zinc blende magnesium selenide [#216]; GW (G₀W₀@PBE); calculated bandgap energy 4.16 eV [experiment: band gap = 4.05 eV (zinc blende, 300 K)]
MnSiN2 (manganese silicon nitride) [#33]; DFT-LDA; calculated bandgap energy 1.12 eV [experiment: band gap = 3.5 eV (powder, diffuse reflectance)]
AlGa2InSe4 [#156], ε_biax = +2% in the (0001) plane; HSE06@PBE; calculated bandgap energy 1.11 eV
SnAl2PbO6 [#155]; DFT (PBE); calculated bandgap energy 0.00 eV
Co2Mn2N [#123], ε_biax = -1% in the (110) plane; AM05; calculated bandgap energy 0.00 eV
Pb2SeTe [R-3m], +1% biaxial strain in the (0001) plane; GW (G₀W₀@PBE); calculated bandgap energy 0.85 eV [experiment: unstrained PbSe0.5Te0.5 (alloy, Fm-3m): band gap = 0.3 eV (300 K, optical gap)]
Zn2Ge2AsP3 [C2], at 4.5 GPa; HSE06@PBE; calculated bandgap energy 1.74 eV
PtMo3Se5Te3 [P3m1]; rev-vdW-DF2; calculated bandgap energy 0.00 eV
FeSbS [#14]; DFT (PBEsol); calculated bandgap energy 0.56 eV
HfYC4 [#47], ε_biax = -0.5% in the (001) plane; revPBE; calculated bandgap energy 0.00 eV
GeSb2Se2Te2, freestanding sheet; DFT-LDA; calculated bandgap energy 0.48 eV
B1 indium mononitride; r2SCAN meta-GGA; calculated bandgap energy 0.44 eV [experiment: InN (P63mc): band gap = 0.7 eV (approximate)]
wurtzite-derived magnesium germanium nitride, -3% biaxial strain in (001), no Poisson relaxation; HSE06@PBE; calculated bandgap energy 4.78 eV [experiment: MgGeN2 (Pna21): band gap = 4.28 eV (film, optical transmittance)]
rock salt magnesium monoxide; HSE06@PBE; calculated bandgap energy 6.63 eV [experiment: band gap = 7.7 eV (rock salt)]
VTaO5 [#107], pressure: 16 GPa; GLLB-SC; calculated bandgap energy 1.73 eV
anatase TiO2 [I41/amd]; GW (G₀W₀@PBEsol); calculated bandgap energy 3.61 eV [experiment: band gap = 3.2 eV (anatase, bulk)]
rutile manganous fluoride [#136], cell parameters taken from FeF2; DFT (PBE); calculated bandgap energy 1.87 eV [experiment: unstrained MnF2 (rutile, P42/mnm): band gap = 9.0 eV]
NbPI [#187]; rSCAN; calculated bandgap energy 0.00 eV
alpha-alane (aluminum trihydride), ε_biax = -1.6% in the (0001) plane; DFT (PBE); calculated bandgap energy 2.28 eV [experiment: unstrained AlH3 (R-3c): optical gap = 3.72 eV (powder, UV-vis diffuse reflectance absorption edge)]
ZnNiNb3 [#107], uniaxially strained by +1.6% along [100]; DFT-LDA; calculated bandgap energy 0.00 eV
LiBiO3 (lithium bismuthate) [#167], ε_biax = -1% in the (0001) plane; PBE0@PBE; calculated bandgap energy 2.24 eV [experiment: unstrained LiBiO3 (Pccn): optical gap = 1.8 eV (diffuse reflectance)]
Co2PtPdO4 [#12], +3% biaxial strain in (100), no Poisson relaxation; DFT (PBEsol); calculated bandgap energy 0.00 eV
α-trisilicon tetranitride [#159], uniaxially strained by +2.4% along [0001]; DFT-LDA; calculated bandgap energy 4.71 eV [experiment: unstrained Si3N4 (P31c): optical gap = 5.6 eV (powder, diffuse reflectance edge)]
zinc blende tin monocarbide [#216]; GW (G₀W₀@PBE); calculated bandgap energy 1.30 eV